Na₂HfSeO₆ in R-3 / SCAN / calculated E_gap 2.59 eV
MgPb₂I₆ in C2/m, +3% uniaxial deformation along [010], cell otherwise fixed / PET-MAD-S 1.6+D3(BJ) (machine-learned potential) / lowest ω_opt(Γ) (< 0 if imaginary) 18.65 cm⁻¹
Al₃PSb₂ in I-4m2, (110) plane strained biaxially by -0.5% / DFT (PBEsol) (remark: without LO-TO splitting) / highest-frequency Γ mode without LO–TO splitting 381 cm⁻¹
FeCo₂Ga in Fm-3m, +0.75% [111] uniaxial strain / CHGNet 0.3.0 (machine-learned potential) / volume per atom 11.7 Å³ per atom; vs lab value: unstrained FeCo2Ga (Fm-3m): volume = 11.80 Å³/atom (diffraction)
MgLu₃O in Pm-3m / HSE06 hybrid DFT / isotropic aggregate VS 2.398 km/s / elastic Debye temperature θD 286.4 K
Pb2Sn2SSe3 in Pmm2 / PET-OMat-S (machine-learned potential) (remark: without LO-TO splitting) / highest-frequency Γ mode without LO–TO splitting 182 cm⁻¹
YNiCuZn in R3m / DFT (PBEsol) / bulk modulus B0 94 GPa
Ga₂AlNAs₂ in I-4m2, 5 GPa / r2SCAN meta-GGA / volumetric strain -4.601 %
BeZn₃Se₃Te in R3m / optB88-vdW / calculated E_gap 0.78 eV
Ta₄GeSiN₂ in P-6m2, keeping the V₄GeSiN₂ lattice / r2SCAN meta-GGA / calculated E_gap 0.00 eV
K₂CdBr₂Cl₂ in C2/m / r2SCAN meta-GGA (remark: doubtful) / reciprocal of the direction-averaged inverse hole effective mass 1.413 mₑ
YZrN₂ in P4/mmm / OFR2 / mean density of states in a window of roughly ±0.2 eV centred on EF 0.223 states/eV per atom / mean magnitude of the group velocity on the Fermi surface 8.733 10⁵ m/s
Y₂SSe₂ in Immm, (100) plane strained biaxially by +3% / PET-OMAD-S (machine-learned potential) / volume per atom 28.1 Å³ per atom
Cu₂Al₃ in P-3m1, shear strain of +1.2% between the [11-20] and [0001] directions / r2SCAN meta-GGA / mean density of states in a window of roughly ±0.2 eV centred on EF 0.210 states/eV per atom / strain energy per atom 0.466 meV atom⁻¹ / shearing stress 0.818 GPa
NiAg2In in I4/mmm / MACE-MPA-0 (machine-learned potential) / Voigt–Reuss–Hill shear modulus 19.71 GPa / VRH Young's modulus 55.44 GPa / C11 116.5 GPa / C12 113.9 GPa / C13 77.70 GPa / C33 123.3 GPa
Ta₂CrIr in P4/mmm, (001) plane strained biaxially by -3.6% / AM05 / calculated E_gap 0.00 eV
Zr₂CoSi₂ in C2/m, -2% [100] uniaxial strain / PET-OMat-S (machine-learned potential) / strain energy per atom 4.346 meV atom⁻¹ / axial stress under uniaxial loading (tensile positive) -4.431 GPa
BaTiAsPS₈ in P3 / r2SCAN meta-GGA / calculated E_gap 0.86 eV
Ti₂CN in Pmma / DFT (PBEsol) / enthalpy of formation -1.28 eV/atom
ordered Sr₀.₅Ca₀.₅S in R-3m / PBEsol+D3(BJ) / reciprocal of the direction-averaged inverse hole effective mass 0.468 mₑ
PtHgF6 in R-3 / LDA+U (remark: without LO-TO splitting) / highest-frequency Γ mode without LO–TO splitting 606 cm⁻¹
Zr₃Pd₄BiAs₃ in I222 / r2SCAN meta-GGA (remark: doubtful) / reciprocal of the direction-averaged inverse hole effective mass 0.344 mₑ
chalcopyrite lithium gallium telluride in I-42d / DFT-LDA / reciprocal of the direction-averaged inverse hole effective mass 0.321 mₑ
cobalt monoboride in P6₃/mmc / MS2 / mean density of states in a window of roughly ±0.2 eV centred on EF 0.199 states/eV per atom / mean magnitude of the group velocity on the Fermi surface 4.523 10⁵ m/s
KIrSe₂ in P-3m1 / MACE-MPA-0 (machine-learned potential) / bulk modulus B0 54 GPa
ordered Sc₀.₇₅Al₀.₂₅N in I4/mmm, (001) plane strained biaxially by -1% / DFT (PBEsol) / strain energy per atom 3.220 meV atom⁻¹ / mean in-plane stress σ∥ (positive = tensile) -4.742 GPa
mercuric oxide in P3₂21 / r2SCAN+D3(BJ) (remark: doubtful: two programs disagree under rev-vdW-DF2) / volume per atom 16.2 Å³ per atom; vs lab value: HgO (Imm2): volume = 16.13 Å³/atom (diffraction)
AgIn₃Sb₂Te₂ in P-4m2, (001) plane strained biaxially by +1% / PET-OMAD-S+D3(BJ) (machine-learned potential) / strain energy per atom 1.035 meV atom⁻¹ / mean in-plane stress σ∥ (positive = tensile) 0.473 GPa
KRbTlI₃ in C2/c / r2SCAN+SOC / calculated E_gap 3.20 eV
ScCoPtAg in Pmmm / r2SCAN+rVV10 / mean density of states in a window of roughly ±0.4 eV centred on EF 0.511 states/eV per atom / near-EF spin polarization -47.44 % / maximum spin magnetic moment on a single atom 1.582 μ_B
GaAl₂P₃ in P3m1, (0001) plane strained biaxially by -3.6% / DFT (PBEsol) / volume per atom 19.3 Å³ per atom
Hf₄CuGeN₂ in P-6m2 / OFR2 / mean density of states in a window of roughly ±0.2 eV centred on EF 0.340 states/eV per atom